Simulation summary

cubic C (Fd3̄m) by r2SCAN -> compression modulus 451 GPa; vs experimental value: bulk modulus = 433 GPa (diamond)
monoclinic LaYO₃ (C2/m), (001) facet, 11.4 Å thick film by vdW-DF-C09 -> VBM depth below vacuum 4.9 eV
trigonal Ga₄Al₃BN₄As₄ (P3m1), Sb incorporated on the As sublattice (next to 3 Al and 1 Ga), 1/8 substitution by MACE-MPA-0 (machine-learned potential) -> substitutional energy 1.6 eV
orthorhombic ScNbSi₂ (Pmc2₁), (010) facet, 10.4 Å thick film by PBE -> work function Φ 3.7 eV
orthorhombic HfO₂ (Pca2₁) by PBEsol -> mean atomic volume 11 A^3/atom; vs experimental value: HfO2 (P21/c): volume = 11.53 Å³/atom (diffraction)
GeSiO4 (P21/c), (001) surface, 4.7 Å film by HSE06@PBE -> calculated electronic band gap 6.3 eV
rhombohedral RbKH₂ (R3̄m) by PET-OMAD-S (machine-learned potential) -> compression modulus 12 GPa
monoclinic Si₂GeN₄ (P2₁/m), (010) facet, 4.5 Å thick film by PBEsol -> EA 5.5 eV